{"formula": "cubic NiP2", "sg": "Pa-3", "case": "no spin", "experiment": "NiP2 (pyrite, Pa-3): density 4.86 g/cm³ (298 K)", "xc": "r²SCAN", "ρ [g cm⁻³]": 4.98, "E_coh [eV/atom]": 4.23, "density of states at the Fermi level [per eV per atom]": 0.059}
{"formula": "matlockite-type SrIF", "xc": "r²SCAN", "formation energy per atom [eV/atom]": -3.15}
{"formula": "NV⁻ in diamond with side Si at (−1, −1, 0)% strain, 0.56% ¹³C and 10% ²⁹Si", "xc": "r²SCAN hyperfine tensors", "number of nuclear spins usable as memories per center": 0.299}
{"formula": "Ir2 Sr1", "sg": "Fd-3m", "case": "(111) face, another termination", "xc": "r²SCAN", "surface formation energy [J m⁻²]": 1.35}
{"formula": "K1 Nb1 Te2", "sg": "P63/mmc", "xc": "HSE06", "calculated bandgap [eV]": 0.96}
{"formula": "alpha-Po", "case": "(10-14) face", "xc": "r²SCAN+rVV10", "surface formation energy [J m⁻²]": 0.33}
{"formula": "La1 Mg1 Sn1", "sg": "Pnma", "case": "(210) face", "xc": "RPBE", "remark": "on (210), next to La and Mg", "RPBE energy barrier for N2 dissociation from the molecularly adsorbed state [eV]": 1.13}
{"formula": "Ge3 Nb3 Ti2", "sg": "P3", "xc": "r²SCAN", "remark": "the magnetic order is undecided", "max. atomic moment [μB]": 0.36, "magnetisation μ0M [T]": 0.00, "absolute value of the spin polarization at EF [%]": 0.0, "FM stabilisation energy against the most favourable competing order [meV per magnetic atom]": -2}
{"formula": "Bi4Si9O24", "sg": "P-6", "xc": "r²SCAN", "volume [Å3/atom]": 13.8}
{"formula": "RbGaTe2", "sg": "I4/mcm", "xc": "r²SCAN", "net magnetization [μB/atom]": 0.00}
{"formula": "Ca2ZnGe2O7", "sg": "P-421m", "xc": "r²SCAN+rVV10", "ρ [g cm⁻³]": 4.15, "energy relative to the most stable decomposition products [meV per atom]": 43, "E_coh [eV/atom]": 5.25}
{"formula": "Eu1 F4 Mg1", "sg": "Cmc21", "xc": "r²SCAN", "volume [Å3/atom]": 13.3}
{"formula": "Ir1 Ru3 Zr2", "sg": "P63/mmc", "xc": "r²SCAN", "formation energy per atom [eV/atom]": -0.52}
{"formula": "GaN: the GaN(10−10) surface with 1 Ga and 4 H added, structure 9d1ee0", "xc": "Our DFT code (PBEsol)", "energy difference ΔE with respect to the starting configuration [eV]": -0.47}
{"formula": "mixed FSi–SiH dimer structure (ε = −2%)", "xc": "VASP (PBE, half hole)", "Si 2p CLS (left atom) [eV]": 1.14, "Si 2p chemical shift for the right-hand atom [eV]": 0.26}
{"formula": "Cu1 Hf1 La3 S7", "sg": "P63", "case": "(10-11) face", "xc": "r²SCAN", "surface formation energy [J m⁻²]": 0.55}
{"formula": "tetragonal ZrOS", "sg": "P4/nmm", "xc": "r²SCAN", "calculated direct band gap [eV]": 1.19}
{"formula": "SbO(PO4)", "sg": "C2/c", "case": "Si on P's site", "xc": "the study of a defect (r²SCAN, against HSE06's band edges, with one trapped carrier's self-interaction removed)", "defect formation energy at mid-gap under the most favorable growth conditions [eV]": 1.41}
{"formula": "BaLaPt2", "sg": "Pmmn", "xc": "r²SCAN", "energy relative to the most stable decomposition products [meV per atom]": 17, "density of states at the Fermi level [per eV per atom]": 0.59}
{"formula": "F12 Sb2 Zn1", "sg": "R-3", "xc": "HSE06", "calculated direct band gap [eV]": 6.59, "calculated band gap in the presence of spin-orbit coupling [eV]": 6.56}
{"formula": "surface of HO–Si(NH)–CH2–Si–OH dimers strained by +0.5%", "xc": "VASP (PBE, initial state)", "Si 2p CLS (left atom) [eV]": 0.49, "Si 2p chemical shift for the right-hand atom [eV]": 0.39}
{"formula": "ScCu4Al8H", "sg": "I4/mmm", "case": "no spin", "xc": "r²SCAN", "ρ [g cm⁻³]": 4.47, "E_coh [eV/atom]": 3.85, "density of states at the Fermi level [per eV per atom]": 0.30}
{"formula": "B4 La2 Rh5", "sg": "Fmmm", "xc": "r²SCAN", "net magnetization [μB/atom]": 0.00}
{"formula": "Co3Ta (L12) at Ta richness 0.8", "xc": "VASP (PBEsol)", "mean surface energy [J m⁻²]": 2.95, "spread of the work function Φ [meV]": 473, "mean surface stress ⟨f⟩ [N/m]": 2.26}
{"formula": "cuprite Cu2O", "case": "(111) face", "experiment": "ionisation energy 5.78 eV ((111) face, 90 K, 6 eV laser photoemission)", "xc": "r²SCAN+rVV10", "valence band maximum below the vacuum level [eV]": 5.00}
{"formula": "SnSe grown at 320 °C (anion share 1) with Na at a doping level of 10^18.25 cm⁻³", "xc": "Our DFT code (r²SCAN)", "remark": "an upper limit", "log10 of the compensating charge density in e/cm³": 12}
{"formula": "Rh contact on GaP(110) with 1 monolayers of Si in between", "xc": "Our DFT code (LDA)", "Schottky barrier to the conduction band [eV]": 1.67, "log10 of the midgap density of states [per eV and cm²]": 13.97, "ideal work of adhesion [J m⁻²]": 2.99}
{"formula": "Zn2SnS4", "sg": "I-42m", "case": "(101) surface", "xc": "r²SCAN+rVV10", "surface formation energy [J m⁻²]": 0.51}
{"formula": "Ni2 P2 Zr1", "sg": "P-3m1", "xc": "r²SCAN", "remark": "the magnetic order is undecided", "max. atomic moment [μB]": 0.12, "magnetisation μ0M [T]": 0.05, "absolute value of the spin polarization at EF [%]": 10, "FM stabilisation energy against the most favourable competing order [meV per magnetic atom]": 1}
{"formula": "Pd2CuAg5", "sg": "P4/mmm", "xc": "r²SCAN", "formation energy per atom [eV/atom]": -0.06}
{"formula": "gamma-Ag3SI", "experiment": "Ag3SI (β, Pm-3m): density 6.86 g/cm³ (single crystal, measured density)", "xc": "r²SCAN+rVV10", "ρ [g cm⁻³]": 6.97, "energy relative to the most stable decomposition products [meV per atom]": 21, "E_coh [eV/atom]": 2.96}
{"formula": "Cu7 Ga4 Zr4", "sg": "P-43m", "xc": "r²SCAN", "formation energy per atom [eV/atom]": -0.35}